First-principles data

Within hybrid DFT (HSE06), triclinic Sc10CoRu (P-1, #2) is found to have a volume of 22.4 A^3/atom.

tetragonal TiNbAu8Ag2 (P4/mmm, #123) was studied in DFT-PBEsol, where its electronic DOS in a window of about ±0.4 eV centered on the Fermi energy equals 0.541 states/eV per atom and its spin polarization around the Fermi energy equals -0.86 %.

Within SevenNet-l3i5 (machine-learned potential), NaYSSe (R3m) (+3% shear strain between [0001] and [1-100]) is found to have a strain-induced change in total energy of 1.212 meV/atom and a shear component of the stress tensor of 0.535 GPa.

Pb4Cd2TeSSe4 (C2) (+1.6% biaxial strain in the (100) plane) was studied in M06-SX, where its calculated smallest valence-to-conduction band gap at the same k-point equals 1.413 eV.

tetragonal Sc2AuAl (P4/mmm, #123) (in the Sc2AuIn lattice) was studied in vdW-DF3-opt1, where its calculated energy band gap equals 0.00 eV.

Within BEEF-vdW, tetragonal CrPt6Cu (P4/mmm, #123) (ordering with P4/mmm symmetry, 67% of pairs unlike) is found to have an electronic DOS in a window of about ±0.4 eV centered on the Fermi energy of 1.078 states/eV per atom, a spin polarization around the Fermi energy of 28.30 % and a highest spin magnetic moment among all atomic sites of 2.463 μB.

In experiments on Na4MgSi2Se6 (C2), the band gap is 2.85 eV (UV-vis-NIR diffuse reflectance). Within hybrid DFT (HSE06), monoclinic Na4MgSi2Se6 (C2, #5) is found to have a calculated energy band gap of 3.79 eV.

Within MS2, orthorhombic Sr2ScBiSn2O9 (Cmmm, #65) is found to have an electron effective mass of 0.54 mₑ.

trigonal Ta2SiSeTe (P3m1, #156) (+1% [1-100] uniaxial strain) was studied in rev-vdW-DF2, where its electronic DOS in a window of about ±0.2 eV centered on the Fermi energy equals 0.273 states/eV per atom, its strain-induced change in total energy equals 0.823 meV/atom and its uniaxial stress (tension positive) equals 1.250 GPa.

tetragonal In3PBi2 (P4/mmm, #123) was studied in hybrid DFT (HSE06), where its electronic DOS in a window of about ±0.2 eV centered on the Fermi energy equals 0.421 states/eV per atom.

Within vdW-DF2, Au2CuPbTe4 (I-42m) (remark: doubtful: it includes the strain energy of another functional's geometry) is found to have a formation energy per atom of 0.13 eV/atom.

Within DFT-PBEsol, MnRu5Ga4 (P4/mmm) (on the lattice of MnCo5Ga4) is found to have an incompressibility of 447 GPa.

Within DFT (r2SCAN), monoclinic Rh6SnPb (C2/m, #12) (Cmmm ordering) is found to have a volume of 15.4 A^3/atom.

monoclinic GaAl5P4As2 (Cm, #8) was studied in HSE06@PBE, where its calculated energy band gap equals 2.28 eV.

Within hybrid DFT (HSE06), trigonal Co2Pt7 (P-31m, #162) is found to have a volume of 14.7 A^3/atom.

Within PBEsol+D3(BJ), monoclinic Bi2InO4F (C2/m, #12) (-0.8% biaxial strain parallel to (001)) is found to have a calculated energy band gap of 2.13 eV.

Within DFT-PBEsol, trigonal Pb3FeNb2O9 (P-3m1, #164) is found to have a calculated energy band gap of 0.00 eV.

Within DFT (r2SCAN), monoclinic Sc6Zn6SnGe2 (C2/m, #12) is found to have a ρ of 5.655 g/cm³, an avg. NN distance r_NN of 2.651 angstrom, a unit-cell edge length a of 7.730 angstrom, a b-axis length of 13.26 angstrom, a lattice parameter c of 5.322 angstrom and a β angle of the conventional unit cell of 94.36 degrees.

tetragonal Ti6CoZn (I4/mmm, #139) was studied in hybrid DFT (HSE06), where its calculated energy band gap equals 0.00 eV.

triclinic Cu2HPS4 (P1, #1) was studied in SevenNet-0 (machine-learned potential), where its formation energy per atom equals -0.23 eV/atom.

Within hybrid DFT (HSE06), tetragonal Mn2CoGe (P4/mmm, #123) (+3% biaxial (001) strain at constant perpendicular cell length) (remark: doubtful: it relaxed to a cell whose proportions differ from the given one's by over 8%) is found to have an electronic DOS in a window of about ±0.2 eV centered on the Fermi energy of 0.255 states/eV per atom, a spin polarization around the Fermi energy of 0.35 %, a highest spin magnetic moment among all atomic sites of 4.312 μB, a strain-induced change in total energy of 14.10 meV/atom and an average in-plane stress (σ_xx + σ_yy)/2 (tensile > 0) of 5.185 GPa.

Within DFT (r2SCAN), CoPtIr2Si4 (Pm) is found to have a formation energy per atom of -0.67 eV/atom.

FePt3Ni2 (P1) (Cm order) was studied in r2SCAN+rVV10, where its electronic DOS in a window of about ±0.4 eV centered on the Fermi energy equals 0.696 states/eV per atom, its spin polarization around the Fermi energy equals -52.38 % and its highest spin magnetic moment among all atomic sites equals 3.344 μB.

Experiment gives Sc2O3 (body-centred cubic, Ia-3) a density of 3.864 g/cm³. Within DFT-PBEsol, rhombohedral Sc2O3 (scandium oxide) (R-3c, #167) is found to have a unit-cell edge length a of 5.322 angstrom, a lattice parameter c of 14.15 angstrom, a ρ of 3.957 g/cm³, an avg. NN distance r_NN of 2.060 angstrom and a shortest Sc nearest-neighbor distance of 2.060 angstrom.

Within SevenNet-0 (machine-learned potential), monoclinic Mg2V2O7 (magnesium pyrovanadate) (C2/m, #12) is found to have a Voigt–Reuss–Hill shear modulus of 34.20 GPa, a Hill Young's modulus E_H of 91.71 GPa, a Poisson's ratio (Hill) of 0.341, a polycrystalline longitudinal elastic wave velocity v_l of 6.713 km s⁻¹, a transverse sound velocity v_t of the polycrystalline aggregate of 3.300 km s⁻¹ and a θ_D from the mean sound velocity of 473.9 K.

triclinic Y4LaIn3O12 (P-1, #2) was studied in DFT-PBEsol, where its formation energy per atom equals -2.82 eV/atom.

Within HSE12s, Ir8Ag (I4/mmm) is found to have an electronic DOS in a window of about ±0.2 eV centered on the Fermi energy of 0.643 states/eV per atom.

Within PET-OMAD-S (machine-learned potential), Be2Sn2P3Bi (C2) is found to have a frequency of the lowest Γ-point optical mode (negative values denote imaginary frequencies) of 74.89 cm^-1.

orthorhombic GaAlPAs (Pmm2, #25) (at 1.5 GPa) was studied in DFT (LDA), where its volume equals 20.9 A^3/atom.

Li2CdSiS2Te2 (C2) was studied in DFT (r2SCAN), where its frequency of the lowest Γ-point optical mode (negative values denote imaginary frequencies) equals 57.64 cm^-1.

monoclinic CsHSb2MoO9 (P21/c, #14) was studied in PET-OMat-S (machine-learned potential) (remark: without LO-TO splitting), where its ω_max(Γ) equals 2950 cm^-1.

cubic NaSrHgBi (F-43m, #216) (-3% biaxial strain parallel to (001)) was studied in DFT (r2SCAN), where its strain-induced change in total energy equals 11.90 meV/atom and its average in-plane stress (σ_xx + σ_yy)/2 (tensile > 0) equals -2.082 GPa.